Within r2SCAN, Fe32AsSe8S23 (No. 35) is found to have a volume of 20 Å3/atom. Within r²SCAN+U, MnF3 (No. 88) is found to have a volume of 18 Å3/atom. Experiment gives MnF3 (C2/c) a volume of 12.55 Å³/atom (diffraction). Nb4LiNaK2O8 (No. 156) was studied in r²SCAN+rVV10, where its volume equals 11 Å3/atom. VIr2O7 (No. 14) was studied in r²SCAN+rVV10, where its volume equals 10 Å3/atom. Zn2PdCo2 (No. 92) was studied in r2SCAN, where its volume equals 13 Å3/atom. MnZrSe3 (Fddd) was studied in r²SCAN+rVV10, where its volume equals 24 Å3/atom. Within r²SCAN+rVV10, Cu2Se3 (No. 55) (non-spin-polarized) is found to have a volume of 21 Å3/atom. HfCu2O4 (No. 166) was studied in r2SCAN, where its volume equals 13 Å3/atom. Within r²SCAN+rVV10, Ta3Te5 (No. 12) is found to have a volume of 26 Å3/atom. Within r2SCAN, GeMoO4 (No. 4) is found to have a volume of 10 Å3/atom. Within r2SCAN, Ca2OClF (No. 119) is found to have a volume of 19 Å3/atom. Within HSE06+D3, S2N2 (No. 14) is found to have a volume of 16 Å3/atom. Within r²SCAN+U, VBe2O4 (No. 64) is found to have a volume of 8 Å3/atom. ZrB8 (No. 166) was studied in r2SCAN, where its volume equals 8 Å3/atom. FeAlGe (P4/nmm) was studied in r2SCAN, where its volume equals 15 Å3/atom. Within r2SCAN, SnOs2B (No. 59) is found to have a volume of 14 Å3/atom. Ni3InP5 (Pmn21) was studied in r²SCAN+rVV10, where its volume equals 15 Å3/atom. Within r2SCAN, Na2W4O13 (P-1) is found to have a volume of 13 Å3/atom. LaBaO2 (No. 164) was studied in r2SCAN, where its volume equals 22 Å3/atom. Sc3O5 (No. 12) was studied in r2SCAN, where its volume equals 11 Å3/atom. Within r2SCAN, IrTiO4 (No. 119) is found to have a volume of 12 Å3/atom. Within r²SCAN+rVV10, SnScBiO5 (No. 9) is found to have a volume of 13 Å3/atom. Within r2SCAN, Fe3MnY4O12 (No. 14) is found to have a volume of 11 Å3/atom. Within r2SCAN, AlGe5 (No. 12) is found to have a volume of 22 Å3/atom. NbO2 (No. 141) was studied in r²SCANh, where its volume equals 12 Å3/atom. When NbO2 (I41/a) is measured, the volume is 11.68 Å³/atom (diffraction). Within r²SCAN+U, ScCoNiF7 (No. 12) is found to have a volume of 13 Å3/atom. Within r2SCAN, HfCrAs (Pnma) is found to have a volume of 16 Å3/atom. HfRu2Se6 (C2/m) was studied in r²SCAN+rVV10, where its volume equals 22 Å3/atom. CaNi5N4 (Pmm2) was studied in r2SCAN, where its volume equals 15 Å3/atom. MgGe2Se5 (C2221) was studied in r²SCAN+rVV10, where its volume equals 25 Å3/atom. UB2 (P6/mmm) was studied in r2SCAN, where its volume equals 11 Å3/atom. Measurements on it find a volume of 11.28 Å³/atom (diffraction). Y3GdCOCl4 (No. 156) was studied in r2SCAN, where its volume equals 23 Å3/atom.